## YPt2Si2 (space group P4/nmm), neutral antisite Pt on the Y sublattice, 30-atom supercell, referenced to the pure elements
GGA-PBEsol results
formation energy: 4.10 eV

## (001)-oriented Ti3GaAl2 surface (space group P2/m), d_slab = 13.9 Å
LDA results
vacuum work function: 4.57 eV

## magnesium germanium nitride (MgGeN2) (space group R3m), C on the N site (next to 3 Ge and 1 Mg), 1/14 substitution
GGA-PBEsol results
length of lattice vector a: 3.193 Å
lattice constant c: 16.34 Å
average distance from the dopant site to its 4 nearest neighbors: 2.015 Å
relative variation of the volume per atom: 0.460 %

## (11-20)-oriented CoNiSi4 surface (space group R-3m), d_slab = 3.8 Å
GGA-PBE results
average nearest-neighbor distance: 2.299 Å
film thickness (nucleus to nucleus): 2.102 Å
min. internuclear distance: 2.285 Å

## (11-20)-oriented ordered KBa1.5Sr1.5 surface (space group R3m), d_slab = 3.5 Å
GGA-PBE results
surface energy γ: 0.28 J m-2

## NbMoN2 (space group P-6m2)
GGA-PBEsol results
density of states within about 0.2 eV of the Fermi energy: 0.443 states/eV per atom

## (110)-oriented MnAu4 surface (space group I4/m), d_slab = 13.7 Å
GGA-PBEsol results
net magnetic moment μ: 0.85 μB/atom

## (0001)-oriented 2H-germanium surface, slab thickness 16.5 Å, H-passivated
GGA-PBEsol results
vacuum work function: 4.17 eV

## VMo3N4 (space group P-3m1), neutral interstitial B, 32-atom simulation cell
r²SCAN results
density of states within about 0.4 eV of the Fermi energy: 0.437 states/eV per atom

## TaSb3O8F4 (space group Fmmm)
GGA-PBEsol results
remark: doubtful: the cell and its end members may not have kept one structure
alloy formation enthalpy from the P42/mmc parent compounds TaO2F and SbO2F: -31.01 meV per atom

## tantalum(IV) selenide (TaSe2), Bi on the Se site in a sheet, 1/24 substitution
r²SCAN results
remark: doubtful: it includes the strain energy of another functional's geometry
ΔE_sub: 2.00 eV

## copper diphosphide (CuP2) (space group P21/c), (001) surface, d_slab = 6.8 Å
GGA-PBEsol results
theoretical band gap: 0.00 eV
experiment: bulk CuP2 (P21/c): band gap = 1.51 eV (optical absorption edge at room temperature)